When HfTi3Si8 (Amm2) is calculated with PET-MAD-S 1.6 (machine-learned potential), the formation energy is -0.54 eV per atom.
We ran DFT-PBE on zincblende InSb and found that its formation energy is -0.12 eV per atom. Experiment gives InSb (F-43m) a formation enthalpy of -30.5 kJ/mol (cubic, 298 K).
We ran DFT (LDA) on a sheet of monoclinic SnZrS2Se2 (P2/m) (1 layer) and found that its formation energy is -0.86 eV per atom.
We ran DFT-r2SCAN on tetragonal NiRu (P4/mmm) and found that its formation energy is 0.19 eV per atom.
We ran PET-MAD-S 1.6 (machine-learned potential) on orthorhombic ordered Ba0.5Sr0.5F2 (Pmn2_1) and found that its formation energy is -4.21 eV per atom.
When orthorhombic NiCoGeSi (Pmn2_1) is calculated with PW91 (remark: doubtful: it includes the strain energy of another functional's geometry), the formation energy is -0.39 eV per atom.
When rhombohedral InAlGaScO6 (R3) is calculated with BLYP (remark: doubtful: it includes the strain energy of another functional's geometry), the formation energy is -2.47 eV per atom.
We ran DFT-r2SCAN on GaAlAsSb (R3m) (remark: doubtful: it includes the strain energy of another functional's geometry) and found that its formation energy is -0.37 eV per atom.
When TaWMo2 (P2/m) is calculated with PET-OMat-S (machine-learned potential), the formation energy is -0.09 eV per atom.
We ran SevenNet-0 (machine-learned potential) on Ba4Cl5F3 (Pm) and found that its formation energy is -3.08 eV per atom.
When hexagonal ordered W0.5Mo0.5B2 (P-6m2) is calculated with RPBE (remark: doubtful: it includes the strain energy of another functional's geometry), the formation energy is -0.41 eV per atom.
When TiSe (Pnma) is calculated with PW91 (remark: doubtful: it includes the strain energy of another functional's geometry), the formation energy is -1.14 eV per atom. Measurements on TiSe (phase not stated) find a formation enthalpy of -222 kJ/mol (298.15 K, provisional value, uncertainty 42 kJ/mol, phase homogeneity range uncertain, calorimetry).
We ran DFT-PBE on W2MoSi6 (C222) (remark: doubtful: it includes the strain energy of another functional's geometry) and found that its formation energy is -0.33 eV per atom.
We ran DFT-PBE on monoclinic VHfTi2O8 (Pm) and found that its formation energy is -2.97 eV per atom.
When tetragonal V2CO2 (I-4m2) is calculated with PBE+D3(BJ), the formation energy is -1.23 eV per atom.
When tetragonal NbS2 (P4_2/mnm) is calculated with DFT-PBE (remark: doubtful: it includes the strain energy of another functional's geometry), the formation energy is -0.87 eV per atom. Experiment gives NbS2 (phase not stated) a formation enthalpy of -356 kJ/mol (298.15 K).
When monoclinic Ga2Te2S (Cc) is calculated with PBE+D3(BJ), the formation energy is -0.43 eV per atom.
When rhombohedral SnPbSTe (R3m) is calculated with PET-OMAD-S (machine-learned potential), the formation energy is -0.40 eV per atom.
We ran vdW-DF-cx on monoclinic Nb2Ta2AsP3 (C2) (remark: doubtful: it includes the strain energy of another functional's geometry) and found that its formation energy is -0.91 eV per atom.
When orthorhombic SnSiGe2O8 (Pmmm) is calculated with DFT-PBE, the formation energy is -1.60 eV per atom.
We ran MACE-MPA-0 (machine-learned potential) on monoclinic BiPTa2O4Se4 (Cm) and found that its formation energy is -1.34 eV per atom.
We ran PBE+D3(BJ) on orthorhombic Sn3MgO4 (Pmm2) and found that its formation energy is -1.56 eV per atom.
We ran PET-OMat-S (machine-learned potential) on tetragonal AlAg (I4_1/amd) and found that its formation energy is -0.03 eV per atom.
When trigonal Zr2Rb2KCsF12 (P3m1) is calculated with DFT-r2SCAN, the formation energy is -3.69 eV per atom.
When tetragonal CuLaOS (P4/nmm) is calculated with RPBE (remark: doubtful: it includes the strain energy of another functional's geometry), the formation energy is -1.95 eV per atom.
When monoclinic ZrHf2S6 (C2/m) is calculated with DFT-PBE (remark: doubtful: it includes the strain energy of another functional's geometry), the formation energy is -1.63 eV per atom.
We ran vdW-DF on monoclinic Ga2In2AsPSb2 (Cm) (remark: doubtful: it includes the strain energy of another functional's geometry) and found that its formation energy is -0.11 eV per atom.
When monoclinic Al6GaInP6As2 (Cm) is calculated with DFT-PBEsol, the formation energy is -0.46 eV per atom.
When CrSi2-type TaGe2 is calculated with SevenNet-l3i5 (machine-learned potential), the formation energy is -0.23 eV per atom.
When hexagonal Pt5La (P6/mmm) is calculated with r2SCAN+SOC (remark: doubtful: it includes the strain energy of another functional's geometry), the formation energy is -0.80 eV per atom.
We ran rVV10 on orthorhombic AgNO2 (Imm2) and found that its formation energy is -0.21 eV per atom. Experimentally, it has a formation enthalpy of -45.08 kJ/mol (298.15 K, evaluated value quoted from National Bureau of Standards Technical Note 270).
When CrTiCN (P4/mmm) is calculated with DFT (LDA) (remark: not the ground state), the formation energy is -0.85 eV per atom.